Simulation summary

ordered Ga₀.₅Al₀.₅P (space group P3m1, trigonal) / PBEsol (remark: without LO-TO splitting) / highest phonon wavenumber at q = 0 (without LO–TO splitting) 444 cm-1
LuAuGe (space group P6₃mc, hexagonal) / MS2 / average volume per atom 19.4 Å³ per atom; vs expt.: volume 19.68 Å³/atom (diffraction)